Calculated properties

compound	space group	system	theory	remark	result	measured
Mn3FeAl6	Amm2	-	DFT-r2SCAN	doubtful: it relaxed to a cell whose proportions differ from the given one's by over 8%	bulk modulus 109 GPa	-
Hf3Sr2O8	C2/m	-	SOGGA	-	mean electronic relative permittivity 3.797; long-wavelength refractive index (mean over directions) 1.948	-
CaAu2In	Fm-3m	-	TPSS	-	density of states within about 0.2 eV of the Fermi level 0.379 states/eV per atom; mean Fermi velocity 9.767 10⁵ m/s	-
RhTi2N	R-3m	-	HISS	-	calculated band gap 0.00 eV	-
YSc2GaN4	Pmm2	-	DFT-r2SCAN	-	volume 14.5 Å³/atom	-
ordered Ge0.125Si0.875	Pmm2	-	DFT-PBEsol	-	shear modulus (Hill average) 60.61 GPa; Young's modulus (Hill average) 148.7 GPa; Poisson's ratio (Hill average) 0.227; Vickers hardness (empirical estimate) 9.152 GPa; longitudinal speed of sound in a polycrystal 7.906 km/s	-
α-trisilicon tetranitride	P31c	+6.75% shear strain between [0001] and [11-20]	DFT-PBEsol	-	static dielectric constant 8.3	unstrained Si3N4 (α, P31c): static permittivity = 7.68 (CVD, at 35 GHz, density 3.15 g/cm3)
ScGa5InP7	R3m	-	DFT-PBEsol	-	hole mass (harmonic mean over directions) 0.370 m_e	-
YSbO4	I4_1/a	-	DFT-PBEsol	-	lowest optical phonon at the zone centre (negative if imaginary) 70.41 cm⁻¹; mean electronic relative permittivity 4.598; long-wavelength refractive index (mean over directions) 2.144; birefringence (extraordinary less ordinary index) -0.041	-
SnSrK2Te4	I-42m	-	DFT-PBEsol	-	volume 35.0 Å³/atom	-
HfCuAgSe3	Cmcm	-	PET-OMAD-S (machine-learned potential)	-	lowest optical phonon at the zone centre (negative if imaginary) 41.84 cm⁻¹	-
LaKTe2	R-3m	-	r2SCAN+D4	-	calculated band gap 1.98 eV	-
gamma-iron disilicide	-	-	DFT-PBEsol	-	density of states within about 0.2 eV of the Fermi level 0.863 states/eV per atom; mean Fermi velocity 4.117 10⁵ m/s	-
Ir2Ru	Cmcm	on the lattice of RuCu2	r2SCAN+SOC	-	density of states within about 0.4 eV of the Fermi level 0.833 states/eV per atom	-
LiKSO4	I-4	-	DFT-r2SCAN	without LO-TO splitting	highest zone-center phonon frequency 1126 cm-1	-
ScCa2C3	Immm	-	MACE-MPA-0 (machine-learned potential)	-	lowest optical phonon at the zone centre (negative if imaginary) 93.81 cm⁻¹	-
FeReMn2B4	Pm	-	DFT-HSE06	-	volume 9.2 Å³/atom	-
YScGe2	Pm	-	vdW-DF2	-	calculated band gap 0.00 eV	-
ilmenite-type zinc metasilicate	-	-	PET-OMAD-S (machine-learned potential)	-	volume 9.0 Å³/atom	ZnSiO3 (C2/c): volume = 11.05 Å³/atom (diffraction)
SnBrI3	P2_1	-	rVV10	-	shear modulus (Hill average) 3.84 GPa; Young's modulus (Hill average) 10.09 GPa; Poisson's ratio (Hill average) 0.315	-
La5C	R-3m	-	rev-vdW-DF2	-	density of states within about 0.2 eV of the Fermi level 1.153 states/eV per atom	-
zinc blende boron monophosphide	-	-	DFT-PBEsol	-	volume 11.5 Å³/atom	volume = 11.77 Å³/atom (diffraction)
Ru2CaGeP	I4mm	-	DFT-r2SCAN	-	density 6.779 g/cm³; mean distance to the nearest neighbour 2.507 Å; lattice constant a 4.139 Å; lattice constant c 9.887 Å; mean distance from the Ca site to its 22 nearest neighbours 3.422 Å	-
AlPbO3	P-31m	+1% uniaxial strain along [11-20]	DFT-HSE06	-	calculated smallest direct gap 1.399 eV; energy relative to the unstrained cell 0.820 meV/atom; uniaxial stress, positive in tension 1.792 GPa	-
InTi2N	R-3m	-	AM05	-	volume 14.1 Å³/atom	-
HgMn3Se3Te	P3m1	-	M06-SX	not the ground state	calculated band gap 1.05 eV	-
ordered PbS0.2Se0.2Te0.6	R3m	-	r2SCANh	-	calculated smallest direct gap 1.766 eV	-
ordered GeS0.5Se1.5	Pm	on the lattice of Hf2SSe3	rVV10	doubtful: differences from other cells or methods may come from unequal k-meshes, smearings or other settings	lowest optical phonon at the zone centre (negative if imaginary) 59.11 cm⁻¹	-
ordered In0.6Al0.4P0.4As0.6	R3m	+1% biaxial strain in the (0001) plane	DFT-HSE06	-	strain normal to the (0001) plane -0.531 %	-
Nb4TaTiN6	P-6m2	-	GAM	-	volume 10.6 Å³/atom	-
AgIrCu2	P4/mmm	-	HSE03	-	density of states within about 0.2 eV of the Fermi level 0.471 states/eV per atom	-
ZnCaSi	P4/nmm	-	DFT-r2SCAN	-	density of states within about 0.2 eV of the Fermi level 0.150 states/eV per atom; Drude plasma energy (mean over directions) 2.216 eV; Drude plasma energy (in the basal plane) 2.687 eV; Drude plasma energy (along c) 0.543 eV; resistivity times mean free path, ρλ (mean over directions) 67.14 10⁻¹⁶ Ω m²; resistivity times mean free path, ρλ (in the basal plane) 46.87 10⁻¹⁶ Ω m²	-